First-principles data

crystal	space group	case	functional	remark	result	observed
HfTa2N3	P-3m1	on the lattice of HfZr2N3	TPSS	-	mean density of states in a window of roughly ±0.2 eV centred on EF 0.406 states/eV per atom	-
PbSiGe2	P3m1	-	PBEsol	-	volume per atom 26 Å3/atom	-
MgZr2N3Cl	P4/mmm	-	optB86b-vdW	-	volume per atom 14 Å3/atom	-
Pb2ZrTiO6	P4mm	-	PBEsol	-	E_f -2.5 eV/atom	-
Mg2ZnO3	I4/mmm	-1.6% uniaxial deformation along [100]	LAK	-	theoretical band gap Eg 3.4 eV	-
In3B4As7	Cm	at 2 GPa	rVV10	-	volume per atom 22 Å3/atom	-
Si	C2/m	biaxially strained by +1.6% in the (001) plane, cell otherwise fixed	r²SCAN	without LO-TO splitting	highest phonon wavenumber at q = 0 (without LO–TO splitting) 529 cm^-1	unstrained Si (diamond cubic, Fd-3m): highest zone-centre phonon = 520 cm⁻¹ (single crystal, micro-Raman)
cubic BaPbO3	Pm-3m	-	PET-OMat-S (machine-learned potential)	-	bulk modulus B0 101 GPa	-
Pd3NiGe2Si2	Pm	(001) biaxial strain, ε = +1%	PBEsol	-	a-axis length 5.608 Å; lattice parameter b 3.499 Å; c lattice constant 5.987 Å; volumetric mass density 8.189 g/cm³; average nearest-neighbor distance 2.405 Å; shortest bond length from Pd to its first coordination sphere 2.355 Å	-
Sn2Pb3Si3	Pm	-	r²SCAN	-	E_f 0.3 eV/atom	-
La4PdNiO8	C2/m	at 4.5 GPa	r²SCAN+rVV10	not the ground state	total magnetic moment per atom 0.1 Bohr magnetons per atom	-
BeCoCrO4	Pnma	-	r²SCAN	-	max. atomic spin moment ms 2.900 μ_B	-
In6N5P	P3m1	-	LAK	-	mean density of states in a window of roughly ±0.4 eV centred on EF 0.051 states/eV per atom	-
LaGdO2S	P3m1	+1.5% uniaxial strain along [11-20]	PBE	-	a-axis length 3.971 Å; c lattice constant 6.788 Å; volumetric mass density 6.388 g/cm³; average nearest-neighbor distance 2.458 Å; shortest bond length from La to its first coordination sphere 2.392 Å; maximum first-shell La–neighbour separation r_max 2.415 Å	-
CsGeI2Br	P4/mmm	-	MACE-MPA-0 (machine-learned potential)	-	bulk modulus B0 20 GPa	-
ZrTaC2	P4/mmm	-	PBEsol	-	elastic modulus C13 115.5 GPa; elastic modulus C33 643.5 GPa; elastic modulus C44 181.1 GPa; Poisson's ratio (Voigt–Reuss–Hill average) 0.211; isotropic aggregate VP 7.343 km/s; polycrystalline shear wave velocity 4.444 km/s	-
Ge2Si3	Imm2	-	PBE	-	Voigt–Reuss–Hill shear modulus 56.97 GPa; Young's modulus (Voigt–Reuss–Hill average) 137.1 GPa	-
RuIr	P-6m2	-	LDA	-	mean density of states in a window of roughly ±0.2 eV centred on EF 0.889 states/eV per atom; mean carrier speed at the Fermi energy 5.419 10⁵ m/s	-
ZnPb3	I4/mmm	-	r²SCAN	-	E_f 0.2 eV/atom	-
RuIr3Ni2Si3	P3m1	-	MACE-MPA-0 (machine-learned potential)	-	Voigt–Reuss–Hill shear modulus 36.81 GPa; Young's modulus (Voigt–Reuss–Hill average) 103.7 GPa; elastic modulus C11 260.1 GPa; elastic modulus C12 186.7 GPa; elastic modulus C13 159.1 GPa; elastic modulus C33 205.7 GPa	-
SnTiN2	R-3m	-	LDA	without LO-TO splitting	highest phonon wavenumber at q = 0 (without LO–TO splitting) 519 cm^-1	-
Ge3Si7	Imm2	biaxially strained by +3% in the (001) plane, cell otherwise fixed	revTPSS	-	hole effective mass (harmonic mean over directions) 0.162 m_0	-
Li5PS4Cl2	Amm2	(001) biaxial strain, ε = +0.5%	PBE	-	volume per atom 19 Å3/atom	-
KSb2	C2/m	-	r²SCAN	-	mean bond length between the K site and its 9 nearest neighbours 3.805 Å	-